Calculated properties

VTe2, sheet; DFT (PBEsol) (remark: doubtful); net magnetic moment: 0.21 μB per atom
Mn6GaSn (P-6m2, #187); DFT (PBE) (remark: not the ground state); volume: 13.0 Å³ per atom
Co (Fm-3m); DFT-LDA; mean distance to the nearest neighbour: 2.420 Å; lattice constant a: 3.422 Å; mean distance from the Co site to its 12 nearest neighbours: 2.420 Å [experiment: a = 3.54 Å]
Sc2InN3 (P-3m1, #164), +1% equibiaxial strain in (10-10); DFT (PBEsol) (remark: doubtful); mean electron effective mass: 0.51 electron masses
Cu (Fm-3m); PW91; density of states within about 0.2 eV of the Fermi level: 0.295 states/eV per atom; mean Fermi velocity: 11.00 10⁵ m/s
ordered Mg0.5Cd0.5SnO3 (R3, #146), shear strain of +5.4% between the [11-20] and [0001] directions; HSE06@PBE; calculated band gap: 3.11 eV
ZrSiC2 (P63mc, #186); r2SCAN meta-GGA; formation energy: -0.14 eV per atom
ZrSnSe4 (Cmmm, #65); DFT-LDA; density of states within about 0.2 eV of the Fermi level: 0.213 states/eV per atom
SrZnF4 (P4/mmm, #123); DFT (PBEsol); lowest optical phonon at the zone centre (negative if imaginary): -93.62 cm⁻¹; mean electronic relative permittivity: 2.593; long-wavelength refractive index (mean over directions): 1.610; birefringence (extraordinary less ordinary index): 0.003 [experiment: SrZnF4 (I41/a): refractive index 1.455 (at 589 nm, mean index of uniaxial crystal)]
BiVC2 (P63mc, #186); PBE+D3(BJ); volume: 16.6 Å³ per atom
IrRuCl6, 2D sheet, uniaxial strain of +1% parallel to the shortest primitive vector; DFT (PBEsol); net magnetic moment: 0.12 μB per atom
MoRh (R-3m), +2% biaxial strain in the (0001) plane; PET-OMAD-S (machine-learned potential); volume: 14.7 Å³ per atom
TaSnS4, 2D sheet, uniaxially strained in-plane by +1.5%, normal to a shortest lattice vector; DFT-LDA; density of states within about 0.2 eV of the Fermi level: 0.416 states/eV per atom; energy relative to the unstrained cell: 2.065 meV/atom; uniaxial stress, positive in tension: 1.072 N/m
ordered GaTe0.25Se0.25S0.5 (P3m1, #156); rVV10 (remark: doubtful: it includes the strain energy of another functional's geometry); formation energy: -0.53 eV per atom
Yb2RbTlS2Se2 (R3m), -1.2% biaxial strain in the (0001) plane; PET-OMat-S (machine-learned potential); volume: 27.3 Å³ per atom
Sc5AlN6 (C2/m, #12), +0.5% uniaxial strain parallel to [100]; DFT (PBE) (remark: doubtful: the gap is so narrow that the bands may be inverted); hole mass (harmonic mean over directions): 0.333 m_e